InAl3B2N6 [P3m1] | GW (G0W0@PBE) | calculated E<sub>g</sub>: 1.98 eV
Cd3SSeTe [P3m1, no. 156] | DFT (PBEsol) | K<sub>0</sub>: 50 GPa
MoTe2, sheet | DFT (PBE) | calculated minimum direct energy gap: 1.056 eV
hexagonal ZrN [P6<sub>3</sub>/mmc], -0.5% (0001) biaxial strain | WC | DOS within ~0.2 eV of E<sub>F</sub>: 0.279 states/eV per atom
trigonal ordered Sn<sub>0.2</sub>Si<sub>0.8</sub>C [P3m1] | GFN1-xTB (tight binding) (remark: without LO-TO splitting) | highest Γ-point phonon frequency: 876 cm-1
O3-KCrS<sub>2</sub> | DFT (PBE) | cell volume per atom: 20.6 Å³ per atom [experiment: volume 19.99 Å³/atom (diffraction)]
orthorhombic Mg<sub>3</sub>NiSi<sub>2</sub>O<sub>8</sub> [Pmc2<sub>1</sub>] | rigid-ion Morse (force field) | K<sub>0</sub>: 126 GPa
graphite (C) [P63/mmc], -1% biaxial strain in the (0001) plane | GFN1-xTB (tight binding) | E<sub>strained</sub> − E<sub>unstrained</sub>: 8.269 meV per atom | average in-plane stress (tensile positive): -15.83 GPa
monoclinic In<sub>4</sub>Ga<sub>2</sub>As<sub>3</sub>Sb<sub>3</sub> [C2], uniaxial [001] strain of -1.2% | r2SCAN meta-GGA | lattice constant a: 18.55 angstrom | b: 6.233 angstrom | cell length c: 6.109 angstrom | ρ: 5.590 g/cc | mean NN distance: 2.583 angstrom | minimum first-shell coordination distance d<sub>min</sub> of Ga: 2.484 angstrom
trigonal ordered Cd<sub>0.5</sub>Zn<sub>0.5</sub>Te [P3m1] | r2SCAN+D3(BJ) | K<sub>0</sub>: 46 GPa
tetragonal BaSnO<sub>2</sub>S [P4/mmm] | DFT (PBEsol) | lattice constant a: 4.225 angstrom | cell length c: 4.967 angstrom | ρ: 5.996 g/cc | mean NN distance: 2.362 angstrom
La2MnCoSi2 [P-4m2], +1.2% uniaxial strain along [110] | DFT (PBEsol) | lattice constant a: 4.083 angstrom | cell length c: 6.983 angstrom | ρ: 6.388 g/cc | mean NN distance: 2.550 angstrom | minimum first-shell coordination distance d<sub>min</sub> of Si: 2.328 angstrom | maximum distance from Si to its first-shell neighbors: 2.328 angstrom
InGaO3 [R3c], -0.8% uniaxial strain along [11-20] | DFT (PBEsol) (remark: without LO-TO splitting) | highest Γ-point phonon frequency: 635 cm-1
CuAu-ordered GaAlAs2 [P-4m2] | GFN1-xTB (tight binding) | cell volume per atom: 22.8 Å³ per atom
trigonal CoNi<sub>2</sub>Sn<sub>6</sub> [P-3m1] | SevenNet-0 (machine-learned potential) | cell volume per atom: 20.6 Å³ per atom
monoclinic K<sub>6</sub>Si<sub>2</sub>O<sub>7</sub> [P2<sub>1</sub>/c], (100)-plane biaxial strain: +4.5%, cell clamped out of plane | DFT (PBE) | conduction-band effective mass: 0.48 m₀